With DFT (PBEsol), we obtain for trigonal Ta4Nb2C3 (tantalum niobium carbide) [P31m] a density of states within about 0.4 eV of the Fermi level of 0.339 states/eV per atom.

With HSE06 hybrid DFT, we obtain for the neutral V_Sc defect in hexagonal intermetallic ScPt3Al2 [P63/mmc] (48-atom cell) a density of states within about 0.4 eV of the Fermi level of 0.237 states/eV per atom.

Calculations on monoclinic intermetallic Mg7In [C2/m] with r²SCAN+SOC yield a density of states within about 0.4 eV of the Fermi level of 0.384 states/eV per atom.

With HSE06 hybrid DFT, we obtain for rhombohedral Ti17PbO18 (titanium lead oxide) [R3m] a density of states within about 0.4 eV of the Fermi level of 0.138 states/eV per atom.

Calculations on the neutral V_Co defect (next to 10 Co and 2 Cr) in cubic intermetallic CrCo7 [Fm-3m] (32-atom cell) with DFT (PBEsol) (remark: doubtful) yield a density of states within about 0.4 eV of the Fermi level of 1.335 states/eV per atom, a spin polarisation near the Fermi level of -41.75 %, a net spin moment of the cell of 27.8 μB and a largest spin moment on one atom of 1.718 μB.

Calculations on L12 Fe3Ga with HSE03 yield a density of states within about 0.4 eV of the Fermi level of 0.502 states/eV per atom, a spin polarisation near the Fermi level of -47.99 % and a largest spin moment on one atom of 3.034 μB. Experimentally, Fe3Ga (Fm-3m) has an ordered moment of 2.5 μB (for Fe).

Calculations on tetragonal HfZr5Au2N2 (hafnium zirconium gold nitride) [I4/mmm] with DFT (PBEsol) yield a density of states within about 0.4 eV of the Fermi level of 0.670 states/eV per atom, a shear modulus (Hill average) of 81.36 GPa, a Young's modulus (Hill average) of 211.4 GPa, a highest zone-centre vibration of the computed cell of 594.8 cm⁻¹, a Poisson's ratio (Hill average) of 0.299 and a longitudinal speed of sound in a polycrystal of 5.257 km/s.

Calculations on fluorite-type PtAl2 with WC yield a density of states within about 0.4 eV of the Fermi level of 0.395 states/eV per atom.

Calculations on hexagonal C1 N4 Ta5 [P-6m2] with HISS yield a density of states within about 0.4 eV of the Fermi level of 0.214 states/eV per atom.

Calculations on rhombohedral Ge1 Si1 [R3] with DFT (PBEsol) yield a density of states within about 0.4 eV of the Fermi level of 0.194 states/eV per atom.

Calculations on the neutral Sn_Ga defect in monoclinic intermetallic Au3InGaSn [P21/m] (24-atom cell) with OFR2 yield a density of states within about 0.4 eV of the Fermi level of 0.350 states/eV per atom.

Calculations on cubic Ba2RuSnO6 (barium ruthenium tin oxide) [Fm-3m] with BLYP yield a density of states within about 0.4 eV of the Fermi level of 0.383 states/eV per atom, a spin polarisation near the Fermi level of -74.70 % and a largest spin moment on one atom of 1.358 μB.

Calculations on monoclinic C1 Hf4 N6 Zr3 [Cm] with HSE06 hybrid DFT yield a density of states within about 0.4 eV of the Fermi level of 0.260 states/eV per atom.

Calculations on hexagonal intermetallic ScCu2Al3 [P6/mmm] with DFT (PBEsol) yield a density of states within about 0.4 eV of the Fermi level of 0.319 states/eV per atom.

With N12, we obtain for the Al_Zn defect in tetragonal intermetallic NbPt9Zn2 [P4/mmm] (1 in 4) a density of states within about 0.4 eV of the Fermi level of 0.587 states/eV per atom.

Calculations on the Bi_Se defect (site 3 of 7) in trigonal S1 Se7 Ta2 W2 [P3m1] (1 in 21) with optB88-vdW yield a density of states within about 0.4 eV of the Fermi level of 0.499 states/eV per atom.